1. KZnAs (No. 198): r²SCAN+rVV10 volume per atom 26 A^3/atom [experimental value: KZnAs (P63/mmc): volume 26.43 Å³/atom (diffraction)]
2. ScCrF$_5$ (No. 15): r²SCAN+U+rVV10 computed band-gap energy 3.0 eV